Calculations on Cd1 O3 Sn1 (space group R32, rhombohedral) with PBE yield an electron effective mass m* of 0.14 m_e.
Calculations on ordered Sn0.25Si0.75O2 (space group C2, monoclinic) (ε_biax = -1% in the (001) plane) with rigid-ion Morse (force field) yield a strain energy Es of 0.325 meV atom⁻¹ and an average in-plane stress (tensile positive) of -0.361 GPa.
With PBEsol, we obtain for ordered Ga0.6Al0.4As (space group Imm2, orthorhombic) a mass density of 4.643 g cm⁻³, an avg. NN distance rNN of 2.454 Å, a unit-cell parameter a of 4.016 Å, a b lattice parameter of 20.06 Å, a c-axis lattice parameter of 5.664 Å and a mean distance between the arsenic site and the 4 closest atoms of 2.456 Å.
With PBE+D3(BJ), we obtain for Au1 Ba2 Ga1 H8 (space group P4mm, tetragonal) a density of states within about 0.4 eV of the Fermi energy of 0.101 states/eV per atom.
Calculations on CuCoPtNi (space group Pmmm) with SevenNet-l3i5 (machine-learned potential) (remark: without LO-TO splitting) yield a highest-frequency Γ mode without LO–TO splitting of 248 cm-1.
With RPBE, we obtain for Al1 Ba2 O6 Ta1 (space group Fm-3m, cubic) an electron effective mass m* of 0.94 m_e.
With MEAM (force field), we obtain for Fe1 Mn1 Ni2 (space group Pmmm, orthorhombic) (ε_biax = +2% in the (100) plane) a strain energy Es of 8.361 meV atom⁻¹ and an average in-plane stress (tensile positive) of 5.667 GPa.
With LDA, we obtain for ordered LaAl1.5In0.5 (space group Pmm2, orthorhombic) a cell volume per atom of 23.7 Å³/atom.
With vdW-DF2, we obtain for Pb1 S1 Se1 Zn1 (space group P3m1, trigonal) (-1.5% uniaxial strain parallel to [1-100]) (remark: doubtful: the gap is so narrow that the bands may be inverted) an electron effective mass m* of 0.12 m_e.
With PBE, we obtain for layered LiTiO2 an electronic DOS g(EF) of 0.380 states/eV per atom and a Fermi velocity averaged over the Fermi surface of 4.461 10⁵ m/s.
With PBEsol, we obtain for Ge6 Ta3 V7 (space group P-62m, hexagonal) (ε_biax = +1.5% in the (10-10) plane) a cell volume per atom of 14.7 Å³/atom.
With RPBE, we obtain for Ba2LiScO4 (space group P4/mmm) (-0.5% biaxial strain in the (001) plane) an electron effective mass m* of 0.54 m_e.
With LDA, we obtain for Co1 Mo1 (space group Pm-3m, cubic) a net magnetization of 0.76 μ_B/atom.
Calculations on Al3 Fe3 O4 S4 (space group R3m, rhombohedral) with PET-OMat-S (machine-learned potential) yield a shear modulus (VRH average) of 21.18 GPa, a VRH-averaged elastic modulus E of 59.65 GPa, an elastic stiffness coefficient c11 of 136.7 GPa, an elastic stiffness coefficient c12 of 109.3 GPa, an elastic stiffness coefficient c13 of 72.25 GPa and an elastic stiffness coefficient c33 of 199.2 GPa.
With PBEsol, we obtain for ordered Cd0.4Zn0.6Te (space group R3m, rhombohedral) a cell volume per atom of 30.4 Å³/atom.
Calculations on a sheet of Ga2TeSe (+2% uniaxial strain in its plane, at right angles to a shortest lattice vector) with LDA yield a lowest optical phonon frequency at Γ (imaginary shown as negative) of 49.05 cm-1.
Calculations on LaPd2Ge2 (space group I4/mmm) (+1% uniaxial strain along [100]) with r2SCAN yield a density of states within about 0.2 eV of the Fermi energy of 0.505 states/eV per atom, a strain energy Es of 0.635 meV atom⁻¹ and an axial stress under uniaxial loading (tensile positive) of 1.187 GPa.
With LDA, we obtain for Janus SnSSe (space group P3m1, trigonal) (ε_biax = +1.5% in the (0001) plane) an electron effective mass m* of 0.27 m_e.
Calculations on In1 Se1 (space group Pnnm, orthorhombic) with PBE (remark: doubtful: it relaxed to a cell whose proportions differ from the given one's by over 8%) yield a cell volume per atom of 28.4 Å³/atom.
With PET-MAD-S 1.6 (machine-learned potential), we obtain for rock salt InP a shear modulus (VRH average) of 49.68 GPa, a VRH-averaged elastic modulus E of 123.0 GPa, a VRH Poisson's ratio of 0.238, a speed of sound (longitudinal, polycrystalline) of 4.971 km s⁻¹, an aggregate shear-wave velocity VS of 2.915 km s⁻¹ and a Debye temperature from elastic constants of 350.4 K. When InP (F-43m) is measured, the shear modulus is 33 GPa, the Poisson's ratio is 0.292 (isotropic average of measured elastic constants) and the longitudinal speed of sound is 4.99 km/s. When InP (zincblende, F-43m) is measured, the Young's modulus is 92 GPa (single crystal, 300 K, any direction within (111) plane, derived from measured elastic constants, ultrasound velocity), the transverse speed of sound is 3.1 km/s (300 K) and the Debye temperature is 321 K (300 K).
With PBEsol, we obtain for B2TaNbO8 (space group I-4m2) (+2% uniaxial strain along [110]) a mh* (harmonic average over directions) of 1.751 m_e.
Calculations on Ge3Si3N8 (space group C2) (-3% uniaxial strain along [001]) with HSE06@PBE yield a calculated electronic band gap of 4.45 eV.
Calculations on orthorhombic tridymite (SiO2) (space group C2221, orthorhombic) (uniaxially strained by +1.6% along [100], zero transverse strain) with BKS (force field) yield a lowest optical phonon frequency at Γ (imaginary shown as negative) of 31.06 cm-1.
Calculations on Hg3 Pb1 Se1 Te3 (space group P4/mmm, tetragonal) with PET-OMat-S (machine-learned potential) yield a heat of formation of -0.08 eV per atom.
With PET-OMat-S (machine-learned potential), we obtain for Ag3 H4 Li1 Sn2 (space group C2, monoclinic) a heat of formation of 0.23 eV per atom.
With r2SCAN, we obtain for As1 Cd2 O7 V1 (space group C2/m, monoclinic) (100% unlike-species pairs, C2/m ordering) (remark: doubtful: it includes the strain energy of another functional's geometry) a total energy with respect to the Cm-ordered phase of -0.676 meV atom⁻¹.
Calculations on B3 Co4 (space group C2/c, monoclinic) with PBEsol yield a density of states within about 0.4 eV of the Fermi energy of 1.003 states/eV per atom, a spin polarization near EF of -17.36 % and a largest single-site spin moment (m_max) of 0.240 μB.
With PBE, we obtain for B2 CoFe (space group Pm-3m) a cell volume per atom of 11.6 Å³/atom. As measured, it has a volume of 11.66 Å³/atom (diffraction).
With PBEsol, we obtain for R8 Si (space group R-3) (-1% biaxial strain in the (0001) plane) an out-of-plane strain ε⊥ for the (0001) orientation of 0.631 %.
Calculations on Ge5Si (space group Imm2) with GFN1-xTB (tight binding) (remark: doubtful: the gap is so narrow that the bands may be inverted) yield a mh* (harmonic average over directions) of 0.061 m_e.
With PBEsol, we obtain for Co7 Mo3 Nb2 W1 (space group R3m, rhombohedral) a cell volume per atom of 12.6 Å³/atom.
Calculations on B2 MnPd (space group Pm-3m) (+1.5% biaxial strain in the (001) plane) with PBEsol yield a net magnetization of 0.00 μ_B/atom.